formula; symmetry; case; theory; remark; result; measured
Cs2RbCoO3; P2_13; -; PBE+U; -; unit-cell edge length a 9.115 Å; -
NiSb2F12; I-42d; -; PBE+U; -; "unit-cell edge length a 7.669 Å; unit-cell edge length c 16.38 Å"; -
Li4AgF5; R-3m; +2% biaxial strain in the (0001) plane; PBE; -; "unit-cell edge length a 2.988 Å; unit-cell edge length c 38.38 Å; calculated density 3.872 g/cm³; mean nearest-neighbour distance 2.108 Å; d_min(Ag–first shell) 2.511 Å; distance from Ag to its farthest first-shell neighbor 2.511 Å"; -
MgTiO3; R-3c; under 12 GPa; PBEsol; -; "unit-cell edge length a 5.105 Å; unit-cell edge length c 12.82 Å; calculated density 4.139 g/cm³; mean nearest-neighbour distance 1.924 Å; d_min(Mg–first shell) 1.945 Å; distance from Mg to its farthest first-shell neighbor 1.945 Å"; MgTiO3 (geikielite, R-3) at ambient pressure: density 4.05 g/cm³ (natural mineral, specific gravity)
B2NSb; P3m1; -; PBE; -; "unit-cell edge length a 3.228 Å; unit-cell edge length c 5.403 Å; calculated density 5.362 g/cm³; mean nearest-neighbour distance 1.794 Å; d_min(N–first shell) 1.544 Å; distance from N to its farthest first-shell neighbor 1.544 Å"; -
InNbC2; P6_3mc; (11-20) in-plane biaxial strain of +1.2%; PBEsol; -; "unit-cell edge length a 3.556 Å; unit-cell edge length c 11.41 Å; calculated density 6.229 g/cm³; mean nearest-neighbour distance 2.056 Å; d_min(C–first shell) 1.950 Å; distance from C to its farthest first-shell neighbor 2.344 Å"; -
SrCoAsO2; P4/mmm; -; PBEsol; doubtful; "unit-cell edge length a 4.048 Å; unit-cell edge length c 4.445 Å; ⟨dNN⟩ (As site, 2-fold coordination) 2.222 Å"; -
Ru6PdNiSi4; Pm; -; PBE; -; "unit-cell edge length a 5.291 Å; cell parameter along the b axis 4.011 Å; unit-cell edge length c 7.445 Å; calculated density 9.291 g/cm³; mean nearest-neighbour distance 2.440 Å; ∠(a, c) of the conventional cell 90.28 deg"; -
TiC; P6_3/mmc; under 10 GPa; r2SCAN; -; "unit-cell edge length a 3.106 Å; unit-cell edge length c 4.674 Å; calculated density 5.094 g/cm³; mean nearest-neighbour distance 2.140 Å; ⟨dNN⟩ (Ti site, 6-fold coordination) 2.140 Å"; TiC (cubic, Fm-3m) at ambient pressure: density 4.93 g/cm³ (293 K)
Zr3SiO8; P2/m; under 10 GPa; r2SCAN; -; "unit-cell edge length a 4.597 Å; cell parameter along the b axis 3.122 Å; unit-cell edge length c 9.311 Å; calculated density 5.343 g/cm³; mean nearest-neighbour distance 1.938 Å; ⟨dNN⟩ (Zr site, 6-fold coordination) 2.067 Å"; -
SrHfO3; Cmcm; -; PBE; -; "unit-cell edge length a 8.179 Å; cell parameter along the b axis 8.266 Å; unit-cell edge length c 8.225 Å; calculated density 7.504 g/cm³; mean nearest-neighbour distance 2.195 Å; d_min(O–first shell) 2.085 Å"; SrHfO3 (orthorhombic perovskite, Pnma): density 7.6 g/cm³
Sr2BiTaO6; Pmm2; under 2 GPa; PBEsol; -; "unit-cell edge length a 3.957 Å; cell parameter along the b axis 7.698 Å; unit-cell edge length c 5.301 Å; calculated density 6.799 g/cm³; mean nearest-neighbour distance 2.084 Å; d_min(Sr–first shell) 2.368 Å"; -
GeSi3O8; C2; (001) in-plane biaxial strain of +1.2%; r2SCAN; -; "unit-cell edge length a 7.153 Å; cell parameter along the b axis 7.148 Å; unit-cell edge length c 6.945 Å; calculated density 2.665 g/cm³; mean nearest-neighbour distance 1.626 Å; d_min(O–first shell) 1.611 Å"; -
Li2CdCrF7; Ima2; -; PBE+U; -; "unit-cell edge length a 11.16 Å; cell parameter along the b axis 6.973 Å; unit-cell edge length c 7.720 Å"; -
ScBiSb2Se2Te4; -; sheet, -1.5% uniaxial strain along a shortest lattice vector; PBE; -; "unit-cell edge length a 4.126 Å; cell parameter along the b axis 7.427 Å; mean nearest-neighbour distance 2.848 Å; thickness between the outermost atoms 7.192 Å; d_min(Se–first shell) 2.710 Å; distance from Se to its farthest first-shell neighbor 3.363 Å"; -
hexagonal ReB2; P63/mmc; at 3 GPa; r2SCAN; -; "unit-cell edge length a 2.898 Å; unit-cell edge length c 7.457 Å; calculated density 12.73 g/cm³; mean nearest-neighbour distance 1.953 Å; d_min(B–first shell) 1.819 Å; distance from B to its farthest first-shell neighbor 1.819 Å"; "ReB2 (P63/mmc) at ambient pressure: a = 2.899, c = 7.493 Å (synchrotron powder XRD); ReB2 (hexagonal, P63/mmc) at ambient pressure: density 12.68 g/cm³ (theoretical density from lattice)"
Ag3Cu3AlSn; Pm; -; r2SCAN; -; "unit-cell edge length a 4.796 Å; cell parameter along the b axis 4.407 Å; unit-cell edge length c 5.885 Å; calculated density 8.811 g/cm³; mean nearest-neighbour distance 2.664 Å; ∠(a, c) of the conventional cell 90.65 deg"; -
PdNiIn3; P3m1; -; PBEsol; -; "unit-cell edge length a 4.439 Å; unit-cell edge length c 5.426 Å; calculated density 9.138 g/cm³; mean nearest-neighbour distance 2.680 Å; d_min(In–first shell) 2.644 Å; distance from In to its farthest first-shell neighbor 3.300 Å"; -
WSeTe; -; sheet; PBEsol; -; "unit-cell edge length a 3.383 Å; mean nearest-neighbour distance 2.594 Å; thickness between the outermost atoms 3.492 Å; d_min(W–first shell) 2.538 Å; distance from W to its farthest first-shell neighbor 2.704 Å"; -
Cd3Zn4S4Se3; R3m; -; PBEsol; -; "unit-cell edge length a 4.000 Å; unit-cell edge length c 69.41 Å; calculated density 4.993 g/cm³; mean nearest-neighbour distance 2.402 Å"; -
Cs4HfSnCl12; R-3m; (10-10) in-plane biaxial strain of -1.5%; PBEsol; -; "unit-cell edge length a 7.346 Å; unit-cell edge length c 35.26 Å; calculated density 3.843 g/cm³; mean nearest-neighbour distance 2.701 Å; d_min(Sn–first shell) 2.447 Å; distance from Sn to its farthest first-shell neighbor 2.453 Å"; -
HfSiTe; P4/nmm; -; PBE+D3(BJ); -; "unit-cell edge length a 3.648 Å; unit-cell edge length c 9.360 Å; calculated density 8.912 g/cm³; mean nearest-neighbour distance 2.746 Å"; a = 3.67, c = 9.73 Å (diffraction), density 8.47 g/cm³ (calculated from lattice parameters)
B2NP; P-6m2; -; r2SCAN+D3(BJ); -; "unit-cell edge length a 2.907 Å; unit-cell edge length c 7.255 Å; calculated density 2.083 g/cm³; mean nearest-neighbour distance 1.678 Å"; -
MoB2; P6_3/mmc; (11-20) in-plane biaxial strain of +1.5%; PBEsol; -; "unit-cell edge length a 2.931 Å; unit-cell edge length c 7.812 Å; calculated density 6.797 g/cm³; mean nearest-neighbour distance 1.956 Å; d_min(Mo–first shell) 2.273 Å; distance from Mo to its farthest first-shell neighbor 2.349 Å"; unstrained MoB2 (phase not stated): density 7.78 g/cm³ (X-ray density)
GdRe4Si2; P42/mnm; -; PBE+U; -; "unit-cell edge length a 7.422 Å; unit-cell edge length c 4.141 Å"; -
In4As3Sb; P3m1; -; PBE; -; "unit-cell edge length a 4.446 Å; unit-cell edge length c 14.62 Å; calculated density 5.347 g/cm³; mean nearest-neighbour distance 2.704 Å"; -
InGa3Te4; P3m1; +1.5% uniaxial strain along [1-100]; PBE+D3(BJ); -; "unit-cell edge length a 4.182 Å; unit-cell edge length c 33.38 Å; calculated density 5.533 g/cm³; mean nearest-neighbour distance 2.631 Å; d_min(Ga–first shell) 2.445 Å; distance from Ga to its farthest first-shell neighbor 2.719 Å"; -
PdNi; R-3m; -; PBEsol; -; "unit-cell edge length a 2.651 Å; unit-cell edge length c 12.52 Å; calculated density 10.80 g/cm³; mean nearest-neighbour distance 2.587 Å; d_min(Pd–first shell) 2.587 Å; distance from Pd to its farthest first-shell neighbor 2.651 Å"; -
TiVFe2; P4/mmm; -; PBEsol; -; "unit-cell edge length a 2.865 Å; unit-cell edge length c 5.791 Å; calculated density 7.356 g/cm³; mean nearest-neighbour distance 2.473 Å; d_min(Ti–first shell) 2.524 Å; distance from Ti to its farthest first-shell neighbor 2.524 Å"; -
K2ZrMoO6; P4/mmm; under 4 GPa; r2SCAN; -; "unit-cell edge length a 4.011 Å; unit-cell edge length c 8.068 Å; calculated density 4.622 g/cm³; mean nearest-neighbour distance 2.122 Å; d_min(O–first shell) 1.844 Å; distance from O to its farthest first-shell neighbor 2.006 Å"; -
ScInAl2O6; P-3m1; uniaxially strained by -1% along [11-20]; PBEsol; -; "unit-cell edge length a 3.241 Å; unit-cell edge length c 11.73 Å; calculated density 4.854 g/cm³; mean nearest-neighbour distance 1.924 Å; d_min(Al–first shell) 1.863 Å; distance from Al to its farthest first-shell neighbor 1.890 Å"; -
Sr2TiSnO6; I4/m; -; PBE; -; "unit-cell edge length a 5.655 Å; unit-cell edge length c 8.117 Å; calculated density 5.601 g/cm³; mean nearest-neighbour distance 2.117 Å; d_min(Sr–first shell) 2.627 Å; distance from Sr to its farthest first-shell neighbor 3.091 Å"; -